Simulation summary

Compound; Symmetry; System; Method; Remark; Result; lab value
InGa5PBi5; Pmm2; -; PET-OMat-S (machine-learned potential); -; "modulus of rigidity (Hill average) 18.90 GPa; Young's modulus E in the Hill approximation 48.39 GPa; Poisson's ratio (Voigt–Reuss–Hill average) 0.280; longitudinal wave speed c_L in a polycrystal 3.065 km s⁻¹; shear sound speed (polycrystalline) 1.695 km s⁻¹; Debye temperature from elastic constants 176.4 K"; -
Zn2MgO3; #164; -; PBEsol; -; volume 9.6 Å³ per atom; -
Bi2In2STe5; #160; -; r²SCAN+rVV10; without LO-TO splitting; ω_max(Γ) 213 cm^-1; -
H2CdO2; Cm; +3% biaxial strain in the (001) plane, other dimensions held; r2SCAN; -; "avg. NN distance r_NN 1.235 angstrom; shortest Cd–X distance (X in the first shell) 2.287 angstrom; maximum first-shell bond length around cadmium 2.469 angstrom"; -
Pb4Bi2O; I4/mmm; -; vdW-DF-cx; -; "electronic density of states near the Fermi level (within about 0.2 eV) 0.233 states/eV per atom; modulus of rigidity (Hill average) 11.20 GPa; Young's modulus E in the Hill approximation 31.25 GPa; elastic stiffness coefficient c11 88.04 GPa; elastic stiffness coefficient c12 30.78 GPa; elastic stiffness coefficient c13 27.67 GPa"; -
NaAgO; #67; -; r2SCAN; -; calculated lowest direct band-gap energy E_dir 1.409 eV; -
Ga2Al5As5Bi2; #160; -; r2SCAN; -; formation energy -0.39 eV atom⁻¹; -
ZnWO4; I41/a; -; N12; -; volume 11.2 Å³ per atom; ZnWO4 (P2/c): volume = 11.03 Å³/atom (diffraction)
YGe2TaO8; #119; -; r²SCAN+D3(BJ); -; m_e* 1.76 m₀; -
VPb2Cl6; #12; -; HSE06; -; highest spin magnetic moment among all atomic sites 2.670 μB; -
GeSi6C; #156; +1.5% biaxial strain in the (0001) plane, other dimensions held; r2SCAN; -; lowest ω_opt(Γ) (< 0 if imaginary) 75.26 cm^-1; -
CsNaMgSe2; I-4m2; -; r2SCAN; -; calculated band gap 2.80 eV; -
In6NP4As; R3; -1% biaxial strain in the (0001) plane; SevenNet-l3i5+D3(BJ) (machine-learned potential); -; volume 23.5 Å³ per atom; -
TiTaWGa; F-43m; -; PBEsol; -; bulk elastic modulus 195 GPa; -
L12 NiPt3; -; -; EAM (force field); -; lowest ω_opt(Γ) (< 0 if imaginary) 105.8 cm^-1; -
Sr4SeS5; #8; -; PBEsol; -; "shear sound speed (polycrystalline) 2.193 km s⁻¹; Debye temperature from elastic constants 249.7 K"; -